{"formula": "CoSbS", "sg": "Pca2₁", "xc": "r²SCAN", "mass per unit volume [g cm⁻³]": 7.09, "crystal binding energy relative to isolated atoms [eV per atom]": 3.75, "observed": "density = 7.02 g/cm³ (willyamite)"}
{"formula": "CdP₂", "sg": "Pna2₁", "xc": "r²SCAN", "lattice thermal conductivity along the most conductive direction at 300 K (BTE, r2SCAN) [W m⁻¹ K⁻¹]": 10.04}
{"formula": "Sr₂CaTi₃Pd₆Sb₆", "sg": "P3m1", "xc": "r²SCAN", "shear modulus μ [GPa]": 33, "elastic modulus [GPa]": 88}
{"formula": "AgZnAuSiTe4", "sg": "I-4", "case": "temperature: 300, bands: hse06, carriers: electrons, doping: 19", "xc": "AMSET without the carriers' screening of phonons (r²SCAN's bands fitted to HSE06's, with spin-orbit coupling)", "electron mobility at 300 K (AMSET) [cm2/V·s]": 830, "second-best-axis μ_n at 300 K computed with AMSET [cm2/V·s]": 786, "ratio of POP to total scattering rate for electrons in the pristine crystal at T = 300 K [%]": 94, "polar optical phonon scattering rate of electrons in the pure crystal at 300 K [per ps]": 16.4, "AMSET-calculated mobility at 300 K for an electron concentration of 10¹⁹ cm⁻³ [cm2/V·s]": 347, "n-type electrical conductivity from AMSET at a carrier density of 10¹⁹ cm⁻³ and T = 300 K [S/cm]": 556}
{"formula": "KCo₂Te₂(010) surface", "sg": "Cmmm", "xc": "r²SCAN", "surface energy σ [J/m2]": 0.28}
{"formula": "SrSn₃", "sg": "R-3m", "xc": "r²SCAN", "mass per unit volume [g cm⁻³]": 5.43, "energy relative to the most stable decomposition products [meV/atom]": 33, "DOS(E_F) [per eV per atom]": 0.09}
{"formula": "CsLaNi4P4", "sg": "P4/nmm", "xc": "r²SCAN", "bulk modulus B [GPa]": 67}
{"formula": "CuAl2-type Ta₂Ni(211) surface", "case": "spin polarization neglected", "xc": "r²SCAN", "surface energy σ [J/m2]": 2.78}
{"formula": "ZnGa₂SnAs₄(110) surface", "sg": "I-42m", "xc": "r²SCAN", "surface energy σ [J/m2]": 0.69}
{"formula": "Ga₂GeAs₂", "sg": "Imm2", "xc": "HSE", "calculated E_g [eV]": 1.22}
{"formula": "TiGe₃O₈", "sg": "Immm", "case": "bands: hse06, direction: fastest, kelvin: 300, field: 300, length: 50", "xc": "ensemble Monte Carlo (on r²SCAN's valleys corrected by HSE06)", "remark": "with couplings borrowed from higher states", "electron peak velocity v_peak [10⁷ cm/s]": 1.14, "field E at which electron v_d reaches 90% of v_max [kV/cm]": 940, "electron drift velocity under an applied field of 300 kV/cm [10⁷ cm/s]": 0.74, "ensemble-averaged electron energy at a field strength of 300 kV/cm [eV]": 0.061, "electron ⟨v⟩ over the first 50 nm travelled at F = 300 kV/cm [10⁷ cm/s]": 0.73, "μ_e along the field (Monte Carlo) [cm2/V·s]": 52}
{"formula": "ThPt₁₅In₂Sn₂", "sg": "P4/mmm", "xc": "r²SCAN", "shear modulus μ [GPa]": 64, "elastic modulus [GPa]": 175}
{"formula": "Be₅Ge₂Si₃N₁₀(100) surface", "sg": "P-4m2", "xc": "r²SCAN", "remark": "may be polar", "surface energy σ [J/m2]": 3.23}
{"formula": "La₂ZrS₅", "sg": "Pnma", "xc": "r²SCAN+rVV10", "volume per atom [Å³/atom]": 21.9, "observed": "volume = 21.71 Å³/atom (100 K, diffraction)"}
{"formula": "Na2In2Bi2Sb5As", "sg": "Pmn21", "xc": "r²SCAN", "ΔH_f [eV per atom]": -0.24}
{"formula": "Si₂Te₃", "sg": "P1", "case": "temperature: 600, bands: hse06, carriers: electrons, doping: 19", "xc": "perturbation theory (r²SCAN)", "high-frequency dielectric constant used as input to AMSET": 7.1}
{"formula": "B3 MgSe", "case": "temperature: 300", "xc": "HSE", "highest principal lattice thermal conductivity at 300 K from the Peierls–Boltzmann equation with the HSE06 hybrid functional [W m⁻¹ K⁻¹]": 25.49, "mean phonon thermal conductivity κ_ph at 300 K for isotopically pure material (Boltzmann transport, HSE06) [W m⁻¹ K⁻¹]": 28.03, "proportion of heat-carrying phonon scattering due to 4-phonon interactions at 300 K (Peierls-Boltzmann equation, HSE06 hybrid functional) [%]": 15.7, "mean free path above which phonons carry half of the heat at 300 K (Boltzmann transport, HSE06) [nm]": 86.8, "phonon thermal conductivity along a at 300 K from the BTE with HSE06 force constants [W m⁻¹ K⁻¹]": 25.49, "lattice contribution to the thermal conductivity along b at 300 K (Boltzmann transport, HSE06 hybrid functional) [W m⁻¹ K⁻¹]": 25.49}
{"formula": "LaPtTe", "sg": "Pnma", "xc": "r²SCAN", "bulk modulus B [GPa]": 63}
{"formula": "Be4Te3S", "sg": "I-42m", "case": "carriers: holes", "xc": "PBEsol, with HSE06's band energies", "acoustic-phonon contribution to the hole resistivity, to the nearest 5% [%]": 20, "hole density-of-states effective mass (HSE06 bands) [m₀]": 0.61}
{"formula": "Ac4InTe3", "sg": "Pm-3m", "xc": "Ziman's formula (on r²SCAN's electron-phonon coupling, with PBEsol's spin-orbit correction)", "r2SCAN phonon-limited temperature coefficient of resistivity α at 300 K with any correction for spin-orbit coupling [% per K]": 0.342}
{"formula": "BaB₂C₈", "sg": "Cm", "xc": "HSE", "volume per atom [Å³/atom]": 13.4}
{"formula": "TmBiO₃(11-23) surface", "sg": "R3c", "xc": "r²SCAN", "surface energy σ [J/m2]": 1.03}
{"formula": "TiNb₂(01-13) surface", "sg": "P-3m1", "xc": "r²SCAN+rVV10", "electron work function [eV]": 4.27}
{"formula": "Al₂TaO₄N", "sg": "Pnma", "xc": "r²SCAN", "remark": "without LO-TO splitting", "top zone-centre optical mode [1/cm]": 953}
{"formula": "SrLa3Te4", "sg": "Pm-3m", "xc": "r²SCAN, from the optical spectrum", "Drude plasma frequency [eV]": 4.22}
{"formula": "BaIrO₃", "sg": "C2/c", "xc": "r²SCAN", "magnetization M [μB per atom]": 0.20, "observed": "BaIrO3 (C2/m): net moment = 0.006 μB/atom (a weak ferromagnet's, saturated only at 20 T, at 5 K)"}
{"formula": "ScPo", "sg": "Fm-3m", "xc": "r²SCAN", "shear modulus μ [GPa]": 22, "elastic modulus [GPa]": 58}
{"formula": "Ta₈WOsSb₂", "sg": "P-4m2", "xc": "r²SCAN+rVV10", "shear modulus μ [GPa]": 103, "elastic modulus [GPa]": 268}
{"formula": "NaSn₂S₄", "sg": "R-3m", "xc": "r²SCAN, with independent particles", "film extinction coefficient at 193 nm": 1.99, "thin-film refractive index (n) at λ = 193 nm": 2.03}
{"formula": "CaTe2", "sg": "Pa-3", "xc": "r²SCAN", "volume per atom [Å³/atom]": 36.2}
{"formula": "alpha1-Cr2P2O7", "sg": "C2/c", "xc": "r²SCAN+U", "calculated E_g^dir [eV]": 2.24}
{"formula": "AlCr(BO₃)₂", "sg": "R-3", "case": "temperature: 300, grain: 20", "xc": "r²SCAN", "r2SCAN BTE 4ph share of heat-carrying phonon scattering at T = 300 K [%]": 2.3, "κ-weighted median phonon MFP (r2SCAN, BTE, 300 K) [nm]": 57.9}